Calculated properties

At the HSE06 level, SbGa3N3As in P3m1 shows a calculated bandgap of 0.00 eV.
At the r2SCAN level, L12 Pt₃In (biaxial ε∥ = -0.8%, (111) plane) shows a calculated bandgap of 0.00 eV. In experiments on unstrained Pt3In (Cu3Au type, Pm-3m), the band gap is 0 eV (a metal, no gap).
According to r²SCAN+D3(BJ), Hf₂N₂O in C2/m, monoclinic has a calculated bandgap of 2.06 eV.
According to r²SCAN0+SOC, Al₅P₂As₂Sb in Imm2, orthorhombic has a calculated bandgap of 2.09 eV.
According to LDA, NbW2C in Cmcm has a calculated bandgap of 0.00 eV.
At the r²SCANh level, Al₅P₂AsSb₂ in R3m, rhombohedral (at the lattice parameters of Ga₅P₂AsSb₂) shows a calculated bandgap of 1.04 eV.
At the DD-RSH-CAM+SOC level, Cd₂SrWO₆ in C2/m, monoclinic shows a calculated bandgap of 4.47 eV.
At the HSE12 level, NiPt₂Te₆ in R3̄, rhombohedral shows a calculated bandgap of 0.00 eV.
At the DD-RSH-CAM level, CdSn₂O₂Br₂ in C2/m, monoclinic shows a calculated bandgap of 3.35 eV.
According to HSE06, Mg4AuAl in I422 has a calculated bandgap of 0.00 eV.
At the HSE12s level, 15R-zinc sulfide (under uniaxial strain of +3.6% in the [112̄0] direction, other dimensions fixed) shows a calculated bandgap of 3.39 eV. In experiments on unstrained ZnS (β, F-43m), the band gap is 3.6 eV (0 K).
According to HSE06, HfSn₂SiO₈ in I4̄m2, tetragonal has a calculated bandgap of 4.20 eV.
According to HSE06, manganese telluride in P4₂/mnm, tetragonal (remark: not the ground state) has a calculated bandgap of 1.98 eV. In the lab, MnTe (P63/mmc) shows a band gap of 1.27 eV.
At the vdW-DF2 level, Rb₂YScSe₄ in P2/m, monoclinic shows a calculated bandgap of 1.59 eV.
At the GW (G₀W₀@r²SCAN) level, Na2InGaH4 in Amm2 (+0.8% uniaxial strain along [001]) shows a calculated bandgap of 1.99 eV.
At the HSE06 level, Zr2Si in P-62m shows a calculated bandgap of 0.00 eV. Experiment gives Zr2Si (tetragonal, I4/mcm) a band gap of 0 eV (metallic, no gap).